Simulation summary

trigonal Ge2SbTe5Y in P3m1
functional: DFT-PBE
m_h* (harmonic average over directions): 0.159 mₑ

trigonal Al2C4Cr3Ti3 in P-3m1
functional: DFT-PBEsol
ΔE_f: -0.50 eV atom⁻¹

monoclinic BiGeSbTe4 in C2/m, ε_biax = +2% in the (001) plane
functional: WC
remark: doubtful: the average over energy may be far from the value at the Fermi level itself, and can even change the other way
average DOS within approximately ±0.4 eV of the Fermi level: 0.441 states/eV per atom

VFeC in P3m1, +1.6% uniaxial strain along [0001]
functional: DFT-r2SCAN
average DOS within approximately ±0.2 eV of the Fermi level: 0.714 states/eV per atom
average Fermi velocity: 2.646 10⁵ m/s
spin polarisation in the vicinity of the Fermi level: 26.43 %
max. atomic spin moment m_s: 1.893 μ_B

Sb3S4 in P63/m
functional: DFT-PBE
mass density: 4.559 g/cc
mean distance to the closest neighbouring atom: 2.687 Å
unit-cell parameter a: 10.47 Å
unit cell dimension c: 3.789 Å
avg. NN distance at the Sb site (8 neighbors): 3.121 Å

Sr2HfZrO6 in P4/mmm, at 2 GPa
functional: PBE0@PBE
calculated bandgap energy: 6.10 eV

rutile-type O2Zr, ε_biax = -0.75% in the (001) plane
functional: DFT-PBEsol
calculated lowest direct band-gap energy E_dir: 3.603 eV
observed: unstrained O2Zr (monoclinic, P21/c): smallest direct gap = 5.3 eV (electron energy loss spectroscopy)

trigonal BrCuFLi in P3m1
functional: DFT-PBEsol
lowest optical-branch frequency at the BZ center (negative for an imaginary mode): -75.25 1/cm

CuPb4Se4S4 in R3m
functional: PET-MAD-S 1.6 (machine-learned potential)
C44: 13.85 GPa

hexagonal MnS in P6_3/mmc, under uniaxial strain of -2.4% in the [0001] direction
functional: DFT-PBE
average volume per atom: 15.9 Å³ per atom
observed: unstrained MnS (F-43m): volume = 21.95 Å³/atom (diffraction)

Sr2ZrSnO6 in Amm2
functional: MACE-MPA-0 (machine-learned potential)
lowest optical-branch frequency at the BZ center (negative for an imaginary mode): 26.60 1/cm

hexagonal FeO3SSc2 in P-6m2
functional: DFT-PBEsol
total magnetic moment per atom: 0.55 μB per atom